Computed values

We ran PET-OMat-S (machine-learned potential) on monoclinic Mg2Ir2Ga3 [C2/m] and found that its formation energy is -0.5 eV/atom.
We ran DFT-PBEsol on tetragonal SrRhIrGe2 [I-4m2] ((110) plane strained biaxially by +1%) and found that its volume is 19 Å³/atom.
When orthorhombic FeCo3Ge [Cmcm] (at 6 GPa) is calculated with hybrid DFT (HSE06), the density of states within about 0.2 eV of the Fermi level is 0.158 states/eV per atom, the spin polarisation near the Fermi level is 39.98 % and the largest spin moment on one atom is 3.238 μB.
When orthorhombic La2NiSe4 [Fmmm] is calculated with hybrid DFT (HSE06), the density is 6.243 g/cm³, the mean distance to the nearest neighbour is 2.634 Å, the lattice constant a is 6.699 Å, the lattice constant b is 6.707 Å, the lattice constant c is 15.45 Å and the mean distance from the Se site to its 2 nearest neighbours is 2.601 Å.
We ran DFT (r2SCAN) on ScTiNi [Pnma] and found that its lattice constant a is 6.275 Å, its lattice constant b is 4.335 Å, its lattice constant c is 7.380 Å, its density is 5.014 g/cm³ and its mean distance to the nearest neighbour is 2.409 Å.
When rhombohedral Mg2ScSbO6 [R3] is calculated with DFT (r2SCAN), the shear modulus (Hill average) is 99.74 GPa, the Young's modulus (Hill average) is 251.3 GPa, the elastic constant C11 is 313.8 GPa, the elastic constant C12 is 120.9 GPa and the elastic constant C13 is 104.3 GPa.
We ran DFT (r2SCAN) on orthorhombic Cs3KRb2Te6 [Imm2] and found that its hole mass (harmonic mean over directions) is 1.227 m_e.
We ran DFT (r2SCAN) on monoclinic TaNi7 [C2/m] (without spin polarization) and found that its volume is 11 Å³/atom.
We ran DFT-PBEsol on monoclinic AuBi2S3F [P21/m] and found that its density is 7.944 g/cm³, its mean distance to the nearest neighbour is 2.558 Å, its lattice constant a is 6.794 Å, its lattice constant b is 3.955 Å, its lattice constant c is 11.71 Å and its β of the conventional cell is 104.2 °.
When cubic MoMnFeZn [F-43m] ((001) plane strained biaxially by -1.5%) is calculated with MS2 (remark: doubtful), the net magnetic moment is 1.2 μB/atom.
We ran DFT-PBEsol on ZnLa5S8 [I-4] and found that its lowest optical phonon at the zone centre (negative if imaginary) is -39.81 cm⁻¹.
When orthorhombic TiPd3 [Pmmn] ((001) plane strained biaxially by -1.5%) is calculated with DFT (r2SCAN), the energy relative to the unstrained cell is 6.518 meV/atom and the mean in-plane stress, positive in tension is -4.712 GPa.
We ran PBE0 on CdTe [P6422] and found that its volume is 31 Å³/atom. When CdTe (F-43m) is measured, the volume is 34.01 Å³/atom (diffraction).
We ran DFT (r2SCAN) on hexagonal Zr6AuBi2 [P-62m] and found that its formation energy is -0.5 eV/atom.
We ran hybrid DFT (HSE06) on rhombohedral Sc4IrAg2Zn [R-3m] (at 8 GPa) and found that its density of states within about 0.2 eV of the Fermi level is 0.518 states/eV per atom.
We ran DFT (r2SCAN) on monoclinic ordered LaZnIn0.25Ga0.75 [Pm] and found that its formation energy is -0.6 eV/atom.
When rhombohedral AgCN [R3m] is calculated with rVV10, the hole mass (harmonic mean over directions) is 1.429 m_e, the elastic constant C11 is 19.53 GPa, the elastic constant C12 is 9.38 GPa, the elastic constant C13 is 16.59 GPa and the elastic constant C33 is 392.2 GPa.
We ran PBEsol+D3(BJ) on octafluoronaphthalene (C10F8) (remark: doubtful: it includes the strain energy of another functional's geometry) and found that its formation energy is -0.7 eV/atom.
We ran DFT (LDA) on cubic ScNi4Li [F-43m] (in the unit cell of ScNi4Cu) and found that its density of states within about 0.2 eV of the Fermi level is 0.871 states/eV per atom.
When triclinic ScGaNb2O8 [P-1] ((010) plane strained biaxially by +1.5%) is calculated with CHGNet 0.3.0+D3(BJ) (machine-learned potential), the energy relative to the unstrained cell is 4.157 meV/atom and the mean in-plane stress, positive in tension is 3.886 GPa.
We ran r²SCAN+D3(BJ) on C3H3IN2O3 [P21/m] (at 4.5 GPa) and found that its lattice constant a is 6.352 Å, its lattice constant b is 5.809 Å, its lattice constant c is 7.036 Å, its density is 3.215 g/cm³, its mean distance to the nearest neighbour is 1.284 Å and its shortest distance from H to its first shell of neighbours is 1.079 Å.
When trigonal ordered Ta0.5Nb0.5Co2 [P-3m1] is calculated with hybrid DFT (HSE06) (remark: doubtful), the formation energy is -0.1 eV/atom.
When cubic Rb3MnH6 [Fm-3m] is calculated with DFT (r2SCAN), the net magnetic moment is 0.2 μB/atom.
When orthorhombic PbCO3 [Pmmn] is calculated with revTPSS (remark: doubtful), the hole mass (harmonic mean over directions) is 2.575 m_e.